DFT results

* LaBiIn2O6 in #31, -1% (010) biaxial strain: PBEsol d_max from O to its first coordination shell 2.552 Å, relative change in the (010) interplanar spacing 1.021 %
* NaGaCl3Br in Cm, -2.4% uniaxial strain along [010]: PBE0 theoretical direct gap Eg,dir 6.064 eV
* AgInTe2 in I-42d, at 1 GPa: HSE12 theoretical energy band gap 1.3 eV; vs measured: AgInTe2 (chalcopyrite, I-42d) at ambient pressure: band gap 0.95 eV
* hcp Mg in #194, +3% biaxial (0001) strain at constant perpendicular cell length: r²SCAN (remark: without LO-TO splitting) top zone-centre optical mode 252 1/cm; vs measured: unstrained Mg (hcp, P63/mmc): highest zone-centre phonon 7.23 THz, or 241 cm⁻¹ (290 K, Γ3+ mode, from force-constant fit to measured phonon data)
* Cu2Cr3SbS8 in #166: PBEsol density of states N(E) averaged over approximately EF ± 0.4 eV 0.385 states/eV per atom, degree of spin polarisation around EF 53.84 %, GH 42.61 GPa, E_VRH 111.4 GPa, elastic modulus C11 144.1 GPa, elastic modulus C12 63.29 GPa
* Zr2IrRu3 in #166, +1.5% (0001) biaxial strain: r²SCAN a 5.217 Å, cell parameter along the c axis 12.81 Å, D_calc 11.18 g/cm³, average nearest-neighbour interatomic distance 2.759 Å, shortest Ru–neighbor distance in the first coordination shell 2.609 Å, d_max from Ru to its first coordination shell 2.613 Å
* Ni2PdIn4 in #166: HSE06 theoretical energy band gap 0.0 eV
* Al6N5As in #146, -0.5% (0001) biaxial strain: rSCAN theoretical direct gap Eg,dir 2.789 eV
* delafossite AgAlO2 in #166, +0.75% strain applied along the [11-20] axis: SevenNet-l3i5 (machine-learned potential) V/N 11 Å^3/atom; vs measured: unstrained AgAlO2 (P63/mmc): volume 11.09 Å³/atom (diffraction)
* In3BAs4 in #8: r²SCAN average nearest-neighbour interatomic distance 2.365 Å, a 13.55 Å, lattice parameter b 4.070 Å, cell parameter along the c axis 7.146 Å, β (conventional cell) 98.94 degrees, average distance from the In site to its 4 nearest neighbors 2.623 Å
* Cu2SnP2 in #164: AM05 density of states N(E) averaged over approximately EF ± 0.2 eV 0.443 states/eV per atom
* Ir2PtNi in #63: PBEsol Debye characteristic temperature from elastic data 375.5 K
* BaLiSeF in #129: WC heat of formation -2.5 eV per atom
* Ti4GaC2S in #187: HSEsol density of states N(E) averaged over approximately EF ± 0.2 eV 0.195 states/eV per atom
* K2CdSnI6 in #146: DD-RSH-CAM theoretical energy band gap 2.3 eV
* NiAs-type TiS: LDA density of states N(E) averaged over approximately EF ± 0.2 eV 0.575 states/eV per atom, average band velocity magnitude at EF 2.785 10⁵ m/s, GH 109.7 GPa, E_VRH 269.8 GPa, elastic modulus C11 240.1 GPa, elastic modulus C12 105.9 GPa
* Sc4Hf2TlIn in #123, -0.75% (001) biaxial strain: PBEsol density of states N(E) averaged over approximately EF ± 0.4 eV 0.996 states/eV per atom, strain-induced change in total energy 0.684 meV atom⁻¹, mean in-plane stress σ∥ (positive = tensile) -0.650 GPa
* Pr2Fe2O3Se2 in #139: PBEsol+DMFT highest long-lived on-site d-electron moment in the paramagnetic (PM) phase 3.744 μ_B, largest instantaneous d-shell moment m_inst 3.783 μ_B
* Zr2RhCu3Al2 in #156: r²SCAN density of states N(E) averaged over approximately EF ± 0.2 eV 0.540 states/eV per atom
* Zn4SSe2Te in #21: optPBE-vdW (remark: doubtful: it includes the strain energy of another functional's geometry) heat of formation -0.7 eV per atom
* ScSi2 in Cmcm, +1.5% shear strain between [010] and [100]: PET-MAD-S 1.6 (machine-learned potential) strain-induced change in total energy 1.192 meV atom⁻¹, shear stress component 1.475 GPa
* half-Heusler UPtSn: r²SCAN (remark: doubtful) bulk elastic modulus 119 GPa
* KYIn2Cl6 in R3, +4.5% shear strain between [1-100] and [0001]: HSE06 (remark: doubtful: two programs disagree under PBEsol) electron effective mass 0.89 mₑ
* NaLiSnTeO6 in #146: SevenNet-l3i5 (machine-learned potential) bulk elastic modulus 44 GPa
* RhCoNi2Cu2 in #8: r²SCAN (remark: doubtful) heat of formation 0.1 eV per atom
* C8H20Cl4Se2Sn in #14: DD-RSH-CAM theoretical direct gap Eg,dir 5.476 eV
* MAX-phase Nb2GaC: PBEsol+DMFT highest long-lived on-site d-electron moment in the paramagnetic (PM) phase 0.070 μ_B, largest instantaneous d-shell moment m_inst 1.695 μ_B, quasiparticle mass renormalization 1.082
* Sc3CP in #63: PET-OMAD-S (machine-learned potential) bulk elastic modulus 106 GPa
* Al4SiC4 in P63mc, -2% biaxial strain in the (0001) plane: PBEsol electron effective mass 0.33 mₑ
* SrCuGa in #194: HSEsol bulk elastic modulus 42 GPa
* Cd2SnSe3S in Cm, +1.2% uniaxial strain along [001]: r²SCAN theoretical direct gap Eg,dir 1.602 eV
* Rh7Sn3 in #12, -3% strain applied along the [010] axis: r²SCAN density of states N(E) averaged over approximately EF ± 0.2 eV 0.585 states/eV per atom, strain-induced change in total energy 7.843 meV atom⁻¹, σ (uniaxial, tension positive) -5.184 GPa